[DFT-PBEsol] Si4GeSn3 in R3m, #160, +2% biaxial strain in (0001), no Poisson relaxation (remark: doubtful): E_strained − E_unstrained = 8.428 meV/atom
[DFT-r2SCAN] ZrZnGe2 in P4/nmm, #129: resistivity ρ at 300 K = 26.0 micro-ohm cm
[DFT-r2SCAN] BaAg2Si2 in I4/mmm, #139, under biaxial strain of +1% in the (110) plane: minimum optical phonon frequency ω_min at the Γ point (imaginary modes negative) = 63.34 cm⁻¹
[DFT-PBEsol] Sc2MnAgC in P4/mmm: DOS near EF (about ±0.4 eV) = 0.731 states/eV per atom, arithmetic mean of the Voigt and Reuss shear moduli = 70.82 GPa, aggregate Young's modulus Y (VRH) = 176.6 GPa, largest single-site spin moment (m_max) = 2.067 μB, Poisson's ratio νH in the Hill approximation = 0.246, speed of sound (longitudinal, polycrystalline) = 6.082 km s⁻¹
[DFT-r2SCAN] zincblende CdSe, under uniaxial strain of -1.6% in the [111] direction: unit-cell parameter a = 6.126 Å, density = 5.530 g/cm^3, mean nearest-neighbour (NN) spacing = 2.648 Å, shortest Se nearest-neighbour distance = 2.648 Å, longest Se–neighbour distance in the first coordination sphere = 2.655 Å, average lateral strain = 0.500 %; vs measured: unstrained CdSe (zinc blende, F-43m): density = 5.66 g/cm³; unstrained CdSe (β (cubic), F-43m): a = 6.05 Å
[DFT-PBEsol] BaPt in R-3m, #166: elastic stiffness coefficient c44 = 2.11 GPa, ωp (basal plane) = 1.708 eV, directionally averaged resistivity–mean free path product = 43.32 10⁻¹⁶ Ω m², bulk resistivity × MFP, basal plane = 50.35 10⁻¹⁶ Ω m², c-axis resistivity scaling figure of merit (ρ0λ) = 33.87 10⁻¹⁶ Ω m², Poisson's ratio νH in the Hill approximation = 0.366
[DFT-PBEsol] InGa2P2As in I-4m2, #119: elastic stiffness coefficient c13 = 53.90 GPa, elastic stiffness coefficient c33 = 112.6 GPa, elastic stiffness coefficient c44 = 53.46 GPa, Poisson's ratio νH in the Hill approximation = 0.260, empirically estimated Vickers hardness = 6.271 GPa, speed of sound (longitudinal, polycrystalline) = 5.176 km s⁻¹
[PET-OMAD-S (machine-learned potential)] AuSn2 in I4/mcm, #140: minimum optical phonon frequency ω_min at the Γ point (imaginary modes negative) = 23.42 cm⁻¹
[DFT-r2SCAN] In4PAsSb2 in Pmm2, #25, under biaxial strain of +0.5% in the (001) plane (remark: without LO-TO splitting): ω_max(Γ) = 280 cm⁻¹
[HSE06+D3(BJ)] ZrTi2S3Se3 in P3m1, #156: DOS near EF (about ±0.2 eV) = 0.097 states/eV per atom
[r2SCAN0] CsNdSe2 in R-3m, #166: computed VBM–CBM gap = 3.72 eV
[DFT-PBEsol] chalcopyrite MgSnP2, under uniaxial strain of +3.6% in the [110] direction, other dimensions fixed (remark: doubtful): static relative permittivity = 12.5
[LAK] Ba2Sb in I4/mmm, -1% uniaxial strain along [110] (remark: doubtful): DOS near EF (about ±0.2 eV) = 0.415 states/eV per atom
[MACE-MPA-0 (machine-learned potential)] Zr2Ti2PbAs in I4mm, #107 (remark: without LO-TO splitting): ω_max(Γ) = 266 cm⁻¹
[DFT-r2SCAN] CaScTaCu2 in I-4m2, #119 (remark: doubtful: two programs disagree under PBEsol): c-axis resistivity scaling figure of merit (ρ0λ) = 20.83 10⁻¹⁶ Ω m²
[DFT-PBEsol] In3Ga2Al2As7 in R3m, on the lattice of In3Ga2Al2Sb7: minimum optical phonon frequency ω_min at the Γ point (imaginary modes negative) = 28.22 cm⁻¹
[r2SCAN+rVV10] InAsO4 in Cmcm, #63: hole effective mass (harmonic mean over directions) = 1.663 m_0
[DFT-r2SCAN] In5N2As3 in R3m, #160, pressure: 3 GPa: atomic volume = 22.0 Å³/atom
[DFT-PBEsol] MgZnS2 in R3m: formation enthalpy = -1.10 eV per atom
[WC] FePdCu2 in P4mm, +2% uniaxial strain along [100]: total magnetic moment per atom = 0.78 μB/atom
[DFT-r2SCAN] BaSrPBr in R3m, #160: minimum optical phonon frequency ω_min at the Γ point (imaginary modes negative) = 60.75 cm⁻¹, orientation-averaged phonon thermal conductivity at 300 K = 1.630 W/m·K, phonon thermal conductivity κph in the plane normal to c at 300 K = 1.990 W/m·K, lattice thermal conductivity κL along c at 300 K = 0.909 W/m·K, Tr(κL)/3 at 300 K with zero isotopic mass variance = 1.640 W/m·K
[DFT-HSE06] IrCuAl2 in Cmme, #67 (remark: doubtful: it includes the strain energy of another functional's geometry): formation enthalpy = -0.80 eV per atom
[DFT-PBEsol] AgSn2Sb in R3m, #160: directionally averaged resistivity–mean free path product = 10.64 10⁻¹⁶ Ω m², bulk resistivity × MFP, basal plane = 15.27 10⁻¹⁶ Ω m², c-axis resistivity scaling figure of merit (ρ0λ) = 6.630 10⁻¹⁶ Ω m², Poisson's ratio νH in the Hill approximation = 0.411, speed of sound (longitudinal, polycrystalline) = 3.162 km s⁻¹, speed of sound (shear waves, polycrystal) = 1.232 km s⁻¹
[DFT (LDA)] RbNaS in P4/nmm, #129, under uniaxial strain of -0.5% in the [001] direction: computed VBM–CBM gap = 2.38 eV
[DFT-PBEsol] Zr2PtPd in Amm2 (remark: without LO-TO splitting): ω_max(Γ) = 190 cm⁻¹
[MACE-MPA-0 (machine-learned potential)] Ag2ZnSiS4 in Pc (remark: without LO-TO splitting): ω_max(Γ) = 483 cm⁻¹
[DFT-HSE06] HfTiNb8 in Cmmm, #65, under biaxial strain of +1.5% in the (010) plane: computed VBM–CBM gap = 0.00 eV
[DFT-PBEsol] rocksalt GaTe in Fm-3m, #225, +4.5% shear, axes [001] and [110]: minimum optical phonon frequency ω_min at the Γ point (imaginary modes negative) = 83.35 cm⁻¹
[GW (G0W0 from PBE)] KNa2Sb in Fm-3m, #225, +1.6% biaxial strain in (001), no Poisson relaxation: computed lowest direct bandgap = 1.406 eV; vs measured: KNa2Sb (cubic, Fm-3m): band gap = 1.0 eV (p-type photocathode)
[DFT-r2SCAN] K2HfBr6 in C2/m (remark: without LO-TO splitting): ω_max(Γ) = 203 cm⁻¹
[DFT-PBEsol] TaV3Ga2C2 in P3m1: DOS near EF (about ±0.2 eV) = 0.547 states/eV per atom, arithmetic mean of the Voigt and Reuss shear moduli = 129.2 GPa, aggregate Young's modulus Y (VRH) = 316.9 GPa, elastic stiffness coefficient c11 = 354.3 GPa, elastic stiffness coefficient c12 = 90.67 GPa, elastic stiffness coefficient c13 = 133.0 GPa
[DFT-HSE06] delafossite PdCoO2 in R-3m, +0.5% uniaxial strain along [0001]: computed VBM–CBM gap = 0.00 eV; vs measured: unstrained PdCoO2 (delafossite, R-3m): band gap = 0 eV (metallic, no gap)